GaSnO2 (R-3m) by SevenNet-0 (machine-learned potential) → bulk modulus 110 GPa
Y₃Ru₂Ni (P4/mmm), +2% biaxial (110) strain at constant perpendicular cell length by TASK → N(E) within ~0.2 eV of E_F 0.414 states/eV per atom
ordered Mg₀.₄Zn₀.₆S₀.₂Te₀.₈ (R3m) by rev-vdW-DF2 → m_e* 0.11 m0
La4CuIn3 (Pmm2), +1% uniaxial strain along [010] by HISS+SOC → cell volume per atom 31.5 Å³ per atom
alpha-MgCl2 (R-3m), +3.6% shear strain between [1-100] and [11-20] by optPBE-vdW → E_strain 2.431 meV atom⁻¹, τ_shear 0.947 GPa
MgAlGaSnAs₄ (I-4), at 4 GPa by HISS → calculated bandgap 2.26 eV
Hf₃N₄ (R-3m) by r2SCAN meta-GGA → calculated bandgap 1.45 eV; vs expt.: Hf3N4 (I-43d): band gap 1.8 eV (at an unstated temperature, by x-ray absorption and emission)
half-Heusler TiCoSb, -1% [110] uniaxial strain by DFT (PBEsol) → minimum optical phonon frequency ω_min at the Γ point (imaginary modes negative) 237.4 cm-1, direction-averaged lattice contribution to the thermal conductivity at room temperature 25.18 W/m-K, directionally averaged lattice thermal conductivity at room temperature without isotope scattering 25.78 W/m-K; vs expt.: unstrained TiCoSb (F-43m): thermal conductivity 19 W/(m K) (polycrystal, 295 K)
ordered In₀.₆Ga₀.₂Al₀.₂P (R3m) by DFT (PBEsol) → formation energy from the elements -0.29 eV/atom
ordered TaPTe₀.₇₅Se₀.₂₅ (C2) by vdW-DF-C09 → N(E) within ~0.4 eV of E_F 0.429 states/eV per atom
W₂RuNi (P4/mmm) by PBEsol+DMFT → maximum dynamically screened moment of a d shell in the paramagnetic state 0.067 Bohr magnetons, largest unscreened (instantaneous) d-shell local moment 1.511 Bohr magnetons, quasiparticle mass enhancement 1.106
Mo₂Ru (P-3m1) by DFT (PBEsol) → N(E) within ~0.2 eV of E_F 1.220 states/eV per atom
KLuSe₂ (P-3m1) by r2SCAN+D3(BJ)-ATM+SOC → calculated lowest direct bandgap 2.752 eV
CsMgCl3 (Pm-3m), on the lattice of CsCdCl3 by r2SCAN meta-GGA → nearest-neighbor distance averaged over all atoms 2.848 Å, avg. NN distance at the Mg site (6 neighbors) 2.630 Å
LuHfSbO₆ (P312) by HSE06+BSE → n_BSE(589 nm) 2.088
alpha-V₂O₅, -3% biaxial strain parallel to (100) by r2SCAN meta-GGA → E_strain 9.185 meV atom⁻¹, mean in-plane stress (negative in compression) -4.130 GPa
CsAcTe₂ (P6₃/mmc) by MVS → directionally averaged hole effective mass (harmonic mean) 0.803 m0
Sc₄PSe₃ (Pm-3m) by HSE06 hybrid DFT → calculated bandgap 0.00 eV
Fe₂Pt₂Ga (C2/m) by PBEsol+SOC → N(E) within ~0.4 eV of E_F 0.782 states/eV per atom, highest spin magnetic moment among all atomic sites 2.621 Bohr magnetons, max. abs. orbital moment on a single atom 0.042 Bohr magnetons
La₂CP₃ (Imm2) by r2SCAN meta-GGA → formation energy from the elements -0.78 eV/atom
ordered In₀.₁₂₅Ga₀.₈₇₅Se₀.₇₅S₀.₂₅ (P3m1) by r2SCAN+D3(BJ) → cell parameter a 3.742 Å, c 32.12 Å, ρ_calc 4.863 g/cm³, nearest-neighbor distance averaged over all atoms 2.445 Å, minimum distance from Ga to its nearest neighbors 2.376 Å, longest Ga bond length in the first coordination shell 2.606 Å
Lu₂PbBr₂ (R-3m) by HISS → calculated bandgap 0.41 eV
Ba₂TaSnO₆ (P4/mmm), -1.5% [110] uniaxial strain by r2SCAN+SOC → cell volume per atom 14.4 Å³ per atom
ordered Cd₀.₂₅Zn₀.₇₅Se₀.₂₅Te₀.₇₅ (Amm2), +1% biaxial (010) strain at constant perpendicular cell length by r2SCAN meta-GGA (remark: without LO-TO splitting) → highest-frequency Γ mode without LO–TO splitting 186 cm-1